Q: What does PBE+D3(BJ) give for CdHg3I3Br5 (Pmm2)?
A: The conduction-band effective mass is 0.23 m₀.

Q: What does DFT-PBEsol give for AlB3N4 (Amm2)?
A: The cell length a is 2.685 Å, the b-axis lattice constant is 5.416 Å and the lattice constant c is 7.727 Å.

Q: What does r²SCAN+D3(BJ) give for AlGaN2 (R-3m)?
A: The elastic modulus C44 is 164.1 GPa, the VRH Poisson's ratio is 0.204, the polycrystalline longitudinal sound velocity is 9.441 km s⁻¹, the transverse acoustic velocity vT in polycrystalline form is 5.754 km s⁻¹ and the elastic Debye temperature θD is 919.5 K.

As measured, Au2Al (phase not stated) has a formation enthalpy of -25 kcal/mol (298 K).
Task: estimate the vdW-DF-cx result for MoSi2-type Au2Al (I4/mmm).
Answer: E_f -0.35 eV/atom

As measured, bulk Cu3Sn (Cmcm) has a band gap of 0 eV (metallic, no gap).
Task: estimate the WC result for the (0001) surface of Cu3Sn (P63/mmc) (6.4 Å film).
Answer: calculated energy band gap 0.00 eV

Task: estimate the revTPSS result for a (11-20)-oriented In3P2As surface (P3m1) (8.4 Å film).
Answer: calculated energy band gap 1.27 eV

Q: What does DFT-PBEsol give for Y3Sc4InN8 (Pmmm)?
A: The cell length a is 3.299 Å, the b-axis lattice constant is 6.557 Å and the lattice constant c is 9.316 Å.

Experimentally, undoped LiTaO3 (R3c) has a band gap of 4.7 eV.
Task: estimate the HSE06@PBE result for W incorporated on the Ta sublattice in ilmenite-type lithium tantalate (R-3) (12.5% W).
Answer: calculated maximum bandgap in the neighbourhood of the Fermi energy 4.029 eV, calculated HOMO-LUMO gap 1.557 eV, net magnetic moment of the simulation cell (spin only) 1 μ_B and maximum atom-resolved spin moment 0.607 μ_B